Simulation summary

- Cu6RhPt in P-6m2, No. 187: PW91 E_f -0.01 eV/atom
- AlB2-type magnesium diboride, +1.6% [0001] uniaxial strain, lateral dimensions fixed: DFT-PBEsol average distance from each atom to its closest neighbor 2.015 Å, minimum distance from Mg to its nearest neighbors 2.506 Å, longest Mg–neighbour distance in the first coordination sphere 2.506 Å
- TiKS2 in P-3m1, No. 164: WC volume 20.0 Å^3/atom
- zincblende silver monoiodide: GFN1-xTB (tight binding) bulk elastic modulus 42 GPa [measured: bulk modulus = 24.3 GPa (zincblende)]
- antifluorite diberyllium carbide, +1.6% uniaxial strain parallel to [111]: DFT-PBEsol volume 6.8 Å^3/atom [measured: unstrained Be2C (Fm-3m): volume = 6.77 Å³/atom (diffraction)]
- cubic boron monoarsenide, under biaxial strain of +1.5% in the (001) plane: DFT-PBEsol electron effective mass m* 0.30 m_e
- cooperite (platinous sulfide), under biaxial strain of -2% in the (001) plane: DFT-PBEsol calculated minimum direct energy gap 0.445 eV [measured: PtS (tetragonal, B17, P42/mmc): band gap = 0.64 eV (polycrystal, thermal gap, p-type)]
- InRhLi2 in F-43m, No. 216: PET-OMAD-S (machine-learned potential) polycrystalline longitudinal sound velocity 4.200 km s⁻¹, polycrystalline transverse sound velocity 1.994 km s⁻¹, elastic-constant Debye temperature T_D 270.3 K